DFT results

Compound; Space group; System; Theory; Mean atomic volume [Å3/atom]; lab value
Ga4CdSb4S; R3m; -; PET-OMAD-S (machine-learned potential); 27.8; -
PdPt6Ti; P4/mmm; -; DFT-r2SCAN; 15.1; -
Al3Ga2P5; R3m; -; DFT-PBEsol; 20.3; -
PtRh2LuB; P4/mmm; -; DFT-HSE06; 14.5; -
InPSTe3; P1; -; DFT-PBEsol; 31.0; -
AlHgIrTi; F-43m; -; BLYP; 17.2; -
ZrMoSi; P-62m; -; DFT-r2SCAN; 16.8; -
LaScO3; R-3; -; HISS; 14.3; LaScO3 (Pnma): volume 13.31 Å³/atom (diffraction)
Pd2YGe2; I4/mmm; +1% uniaxial strain parallel to [100]; PET-OMat-S (machine-learned potential); 18.6; -
Zn3CdO4; P-4m2; -0.5% uniaxial strain parallel to [001]; DFT-r2SCAN; 12.8; -
Au5Y; P6/mmm; -; DFT-r2SCAN; 20.3; -
SnPb4S4Se; R-3m; -; OFR2; 26.0; -
K4ZnSb2; R-3m; -; DFT (LDA); 38.7; -
Ir3Ru3Ti3CdMg2; Imm2; -; DFT-r2SCAN; 14.8; -
Ag2AuY3; P-3m1; -; DFT (LDA); 22.0; -
AlIn6As6Sb; R3m; 2 GPa; PET-MAD-S 1.6 (machine-learned potential); 27.5; -
MgZrIrCo; F-43m; -; DFT-r2SCAN; 15.5; -
CoHfGe; P4/nmm; -; MACE-MPA-0 (machine-learned potential); 15.6; -
LaYO4; P1; +1.5% biaxial strain in the (010) plane; r²SCAN+rVV10; 14.2; -
PbHfO3; R3m; -; DFT-HSE06; 14.2; PbHfO3 (Pbam): volume 13.97 Å³/atom (diffraction)
TaWTi2S8; P3m1; -; r²SCAN+D3(BJ); 19.0; -
Cu2BaS2; I41/amd; -1% isotropic strain within the (001) plane; DFT-r2SCAN; 24.7; unstrained Cu2BaS2 (Pnma): volume 19.51 Å³/atom (diffraction)
Tl2SbBi; I-42d; -; DFT (LDA); 37.3; -
RhSrSi6; P4/mmm; -; PET-MAD-S 1.6 (machine-learned potential); 17.1; -
SnNiNb; F-43m; 3 GPa; OFR2; 17.2; -
AlIn4Ir4B; C2/m; -; DFT-HSE06; 16.7; -
dizirconium silicide; I4/mcm; -; DFT (LDA); 18.4; volume 19.39 Å³/atom (diffraction)
InCuGeS4; I-4; -; DFT-PBEsol; 21.7; -
Mg2Ba2As2O; I4/mmm; -; DFT-r2SCAN; 23.6; -
CrTe2; Pa-3; -; DFT-r2SCAN; 25.3; -
CsHSe3; P21; -; DFT-r2SCAN; 32.0; -
Ga6Se5S; P3m1; +0.8% uniaxial strain parallel to [1-100]; HSE06+D3(BJ); 23.2; -